Computed values

[HSE] CuSe₂O₅ (copper(II) diselenite) (space group C2/c, #15): maximum absolute local magnetic moment on Cu (atomic-sphere integration) = 0.74 μ_B; vs experimental value: ordered moment = 0.52 μB (for Cu, at 6 K, by neutron diffraction, on a single crystal)
[HSE] Ag₃Pb₄F₁₂ (space group Im-3, #204): maximum absolute local magnetic moment on Ag (atomic-sphere integration) = 0.18 μ_B
[HSE] EuNi₂V₂O₈ (space group R-3, #148): maximum absolute local magnetic moment on Eu (atomic-sphere integration) = 6.88 μ_B, maximum absolute local magnetic moment on Ni (atomic-sphere integration) = 1.70 μ_B
[HSE] Sr3Mn2RuO9 (space group P-3m1): maximum absolute local magnetic moment on Mn (atomic-sphere integration) = 3.06 μ_B, maximum absolute local magnetic moment on Ru (atomic-sphere integration) = 1.50 μ_B, maximum absolute local magnetic moment on O (atomic-sphere integration) = 0.13 μ_B
[HSE] Tl2Co3Br8 (space group C2/m): maximum absolute local magnetic moment on Co (atomic-sphere integration) = 2.68 μ_B
[HSE] Tl4AgZn3F12 (space group Im-3m): maximum absolute local magnetic moment on Ag (atomic-sphere integration) = 0.62 μ_B, maximum absolute local magnetic moment on F (atomic-sphere integration) = 0.10 μ_B
[HSE] Co₆OF₁₁ (space group C2, #5): maximum absolute local magnetic moment on Co (atomic-sphere integration) = 2.89 μ_B, maximum absolute local magnetic moment on O (atomic-sphere integration) = 0.34 μ_B
[HSE] TlBiVBr₆ (space group P-31c, #163): maximum absolute local magnetic moment on V (atomic-sphere integration) = 2.60 μ_B
[HSE] Co₂O(CO₃)₂ (space group C2, #5): maximum absolute local magnetic moment on Co (atomic-sphere integration) = 2.83 μ_B, maximum absolute local magnetic moment on O (atomic-sphere integration) = 0.10 μ_B
[HSE] RbCe(SO₄)₂·H₂O (space group P2₁/c, #14): maximum absolute local magnetic moment on Ce (atomic-sphere integration) = 0.95 μ_B
[HSE] SrGa2UBr8 (space group P2/m): maximum absolute local magnetic moment on U (atomic-sphere integration) = 1.94 μ_B
[HSE] La₂CoSnO₆ (space group P2₁/c, #14): maximum absolute local magnetic moment on Co (atomic-sphere integration) = 2.64 μ_B